DFT results

Q: What does r2SCAN+rVV10 give for La4P2I3 [P-3m1]?
A: The magnetic moment is 0.00 μB per atom.

Task: estimate the r2SCAN result for ScCu4Sn [I-4m2] (spin-unpolarized).
Answer: ρ 7.91 g/cm³, E_coh 4.01 eV per atom and N(E_F) 0.436 per eV per atom

Task: estimate the r2SCANh result for Ti15TaS32 [R-3m].
Answer: volume 19.7 Å³/atom

Task: estimate the r2SCAN result for Gd3Sc2Al3O12 [P1] (remark: the magnetic order is undecided).
Answer: site magnetic moment (max.) 6.85 Bohr magnetons, saturation magnetisation μ_0M_s 0.38 T and FM stabilisation energy against the most favourable competing order -2 meV per magnetic atom
When Gd3Sc2Al3O12 (Ia-3d) is measured, the ordered moment is 6.77 μB (powder, for Gd, field-saturated magnetisation per Gd at 2 K).

Q: What does r2SCAN give for ErPd3Zn2 [P-3m1]?
A: The ρ is 10.65 g/cm³, the decomposition energy (negative if stable) is 47 meV per atom and the N(E_F) is 0.38 per eV per atom.

Q: What does RPBE give for a (110)-oriented surface of Fe4Co5 [I4/mmm] (slab: large)?
A: The RPBE adsorption energy of O is -0.379 eV.

Q: What does r2SCAN+rVV10 give for ZrGe2O6 [Pbcn]?
A: The volume is 9.9 Å³/atom.

Task: estimate the PBEsol result for SrMg2Cd9 [I41/amd].
Answer: modulus of rigidity 24 GPa and elastic modulus 63 GPa

Task: estimate the r2SCAN result for NbGaGe [Cmcm].
Answer: elongation of the equilibrium morphology 1.1, flatness of the minimum-surface-energy crystal shape 1.19, fractional area of the dominant set of symmetry-equivalent faces on the Wulff polyhedron 29 %, area-averaged γ of the equilibrium crystal shape (ECS) 1.44 J m-2, energy of formation for a particle 5 nanometres in size -0.163 eV per atom and equilibrium morphology sphericity 0.92

Q: What does HSE06 give for Al2GeTe [P-3m1]?
A: The calculated band gap E_g is 0.58 eV.

Task: estimate the r2SCAN result for KAgSn3 [I4mm].
Answer: formation energy per atom -0.16 eV per atom

Task: estimate the r2SCAN result for a (101)-oriented surface of ZrZn16Ge15As8P24 [P1].
Answer: specific surface energy 0.95 J m-2